## triclinic Mg16Sn16CN32 (P1), spin-unpolarized
r2SCAN results
heat of formation: -0.41 eV per atom

## tetragonal V2Cd2BaO8 (I41/acd)
r2SCAN+U results
net magnetization: 0.00 μB/atom

## tetragonal Ta2HfN (P4/nmm), (111) surface
r2SCAN results
surface energy per unit area: 2.43 J m-2

## rhombohedral YB (R-3m), (0001) surface
r2SCAN+rVV10 results
surface energy per unit area: 1.05 J m-2

## Hf16Mo16C31S (R3m), no spin
r2SCAN results
crystal density: 10.78 g/cm^3
cohesive energy (E_coh): 7.25 eV per atom
Fermi-level density of states: 0.208 per eV per atom

## cubic NiMoZr4 (F-43m)
r2SCAN results
crystal density: 7.23 g/cm^3
energy relative to the most stable decomposition products: -1 meV atom⁻¹
cohesive energy (E_coh): 5.70 eV per atom
Fermi-level density of states: 0.80 per eV per atom

## TiAl2 (Cmmm)
r2SCAN+rVV10 results
mean atomic volume: 15.6 Å3/atom
experiment: volume 16.09 Å³/atom (diffraction)

## Ag2SnSe3 (Cc)
HSE06 results
calculated lowest direct bandgap: 0.71 eV
calculated electronic band gap Eg with SOC included: 0.66 eV
experiment: Ag2SnSe3 (phase not stated): band gap 0.81 eV (293 K, photoelectric gap, photoconductivity)

## monoclinic Sn2Tl2S5 (C2/c)
the study of doping limits (r2SCAN+rVV10, against HSE06's band edges) results
n-type doping limit below the conduction band minimum: 0.203 eV
p-type doping limit above the VBM: 0.31 eV

## rhombohedral In2Zn3Te6 (R3)
r2SCAN+rVV10 results
K0: 37 GPa

## Ca2TmCu6Ge6 (Fmmm), (133) surface
r2SCAN results
H2O adsorption energy using the regularized-restored SCAN (r²SCAN) functional: -0.86 eV
NH3 adsorption energy using the regularized-restored SCAN (r²SCAN) functional: -1.08 eV
adsorption energy of H2O relative to that of NH3 at the r²SCAN level: 0.221 eV

## rhombohedral FeZnLuO4 (R3m)
HSE06 results
calculated VBM–CBM gap: 3.17 eV

## rhombohedral AlCdSbTe (R3m)
HSE06+D3 results
calculated lowest direct bandgap: 2.01 eV
calculated electronic band gap Eg with SOC included: 1.75 eV
crystal density: 5.30 g/cm^3
energy relative to the most stable decomposition products: 17 meV atom⁻¹

## triclinic Sn7Be8GeAs12P4 (P1), (032) surface
r2SCAN results
remark: may be polar
surface energy per unit area: 0.92 J m-2

## cotunnite hafnium dioxide, vanadium at the Hf position
the study of a defect in HSE06 (with r2SCAN's lattice and size correction) results
HSE06 donor charge transition level below the conduction band minimum: 3.95 eV
EA − E_VBM of the defect (HSE06): 1.85 eV
HSE06 trap depth of the deepest defect level, relative to the nearest band edge: 1.85 eV

## monoclinic GdNaBr4 (P2/c), (110) surface
r2SCAN+rVV10 results
surface energy per unit area: 0.25 J m-2